DFT results

Compound, Space group, System, Functional, Remark, Result, observed
tetragonal intermetallic Mg4CuZn, "I422, tetragonal", -, DFT-r2SCAN, "doubtful: the k-mesh, or the interpolation on it, may be too coarse", unit cell dimension a 6.549 Å; cell parameter along the c axis 5.180 Å, -
monoclinic AlGa3N3Sb, "Cm, monoclinic", (001) plane strained biaxially by -2.4%, DFT-r2SCAN, -, unit cell dimension a 6.894 Å; unit cell dimension b 6.821 Å; cell parameter along the c axis 5.915 Å; D_calc 5.823 g/cm³; mean nearest-neighbor separation 2.021 Å; minimum first-shell coordination distance d_min of Sb 2.431 Å, -
orthorhombic niobium rhenium molybdenum selenide (NbReMo2Se8), "Pmm2, orthorhombic", (010) plane strained biaxially by +3%, r²SCAN+rVV10, -, unit cell dimension a 3.471 Å; unit cell dimension b 12.60 Å; cell parameter along the c axis 5.963 Å; D_calc 7.022 g/cm³; mean nearest-neighbor separation 2.547 Å; minimum first-shell coordination distance d_min of Nb 2.589 Å, -
chalcopyrite GaCuTe2, -, +1.5% axial strain in the [001] direction, DFT-HSE06, -, unit cell dimension a 6.032 Å; cell parameter along the c axis 12.21 Å; D_calc 5.807 g/cm³; mean nearest-neighbor separation 2.611 Å; minimum first-shell coordination distance d_min of Te 2.599 Å; maximum first-shell Te–neighbour separation r_max 2.647 Å, "unstrained GaCuTe2 (chalcopyrite, I-42d): a = 6.013, c = 11.92 Å, density = 5.99 g/cm³"
rhombohedral cesium sodium arsenide (CsNa2As), "R-3m, rhombohedral", -, DFT-HSE06, -, unit cell dimension a 5.062 Å; cell parameter along the c axis 18.72 Å; D_calc 3.044 g/cm³; mean nearest-neighbor separation 3.141 Å, -
trigonal hafnium platinum sulfide (HfPtS4), "P-3m1, trigonal", (0001) plane strained biaxially by -1%, HSE06+D3, -, unit cell dimension a 3.529 Å; cell parameter along the c axis 11.36 Å; D_calc 6.802 g/cm³; mean nearest-neighbor separation 2.442 Å; minimum first-shell coordination distance d_min of Pt 2.371 Å; maximum first-shell Pt–neighbour separation r_max 2.371 Å, -
trigonal tin silicide (SnSi7), "P3m1, trigonal", -0.8% axial strain in the [1-100] direction, DFT-r2SCAN, -, unit cell dimension a 3.902 Å; cell parameter along the c axis 13.05 Å; D_calc 3.027 g/cm³; mean nearest-neighbor separation 2.384 Å; minimum first-shell coordination distance d_min of Si 2.349 Å; maximum first-shell Si–neighbour separation r_max 2.595 Å, -
orthorhombic intermetallic CaAuAg, "Imm2, orthorhombic", -, DFT-r2SCAN, -, unit cell dimension a 4.633 Å; unit cell dimension b 7.155 Å; cell parameter along the c axis 8.173 Å; D_calc 8.456 g/cm³; mean nearest-neighbor separation 2.882 Å, -
orthorhombic lanthanum molybdenum nitride (LaMoN3), "Pmc21, orthorhombic", -, DFT-r2SCAN, -, unit cell dimension a 3.889 Å; unit cell dimension b 5.757 Å; cell parameter along the c axis 5.980 Å; D_calc 6.868 g/cm³; mean nearest-neighbor separation 1.978 Å; minimum first-shell coordination distance d_min of Mo 1.794 Å, -
monoclinic lead tin zinc sulfide (PbSn2ZnS4), "Cm, monoclinic", -, DFT-r2SCAN, -, unit cell dimension a 15.50 Å; unit cell dimension b 3.971 Å; cell parameter along the c axis 6.900 Å; D_calc 5.160 g/cm³; mean nearest-neighbor separation 2.483 Å; lattice parameter β (conventional cell) 104.7 °, -
NaInSnF6, P312, +1% biaxial strain in the (0001) plane, DFT-HSE06, -, unit cell dimension a 5.907 Å; cell parameter along the c axis 5.705 Å; D_calc 3.569 g/cm³; mean nearest-neighbor separation 2.115 Å; minimum first-shell coordination distance d_min of Na 2.353 Å; maximum first-shell Na–neighbour separation r_max 2.353 Å, -
InSbS4, P2/m, -, r²SCAN+D3(BJ), -, unit cell dimension a 5.893 Å; unit cell dimension b 3.663 Å; cell parameter along the c axis 6.377 Å; D_calc 4.401 g/cm³; mean nearest-neighbor separation 2.536 Å; average distance from In to its 6 nearest neighbors 2.617 Å, -
CsCl-type RuSi, "Pm-3m, cubic", -, DFT-r2SCAN, -, unit cell dimension a 2.916 Å; D_calc 8.648 g/cm³; mean nearest-neighbor separation 2.525 Å; average distance from Si to its 8 nearest neighbors 2.525 Å, "a = 2.9 Å (α, CsCl type), density = 8.5 g/cm³ (β, B2)"
tetragonal GaBP2, "P-4m2, tetragonal", -, DFT-r2SCAN, -, unit cell dimension a 3.488 Å; cell parameter along the c axis 5.143 Å; D_calc 3.781 g/cm³; mean nearest-neighbor separation 2.113 Å; minimum first-shell coordination distance d_min of P 2.053 Å; maximum first-shell P–neighbour separation r_max 2.292 Å, -
orthorhombic CuC2N3, "Cmcm, orthorhombic", (010) plane strained biaxially by +2%, HSE06+D3, -, unit cell dimension a 3.649 Å; unit cell dimension b 6.103 Å; cell parameter along the c axis 15.94 Å; D_calc 2.425 g/cm³; mean nearest-neighbor separation 1.291 Å; minimum first-shell coordination distance d_min of Cu 1.811 Å, "CuC2N3 (Cmcm): a = 3.563, b = 6.111, c = 15.259 Å (293 K, powder X-ray diffraction, on the paper's own axes)"
tetragonal hafnium tantalum niobium carbide (HfTa2Nb3C6), "P4/mmm, tetragonal", -, DFT-r2SCAN, -, unit cell dimension a 3.184 Å; cell parameter along the c axis 13.47 Å; D_calc 10.84 g/cm³; mean nearest-neighbor separation 2.233 Å, -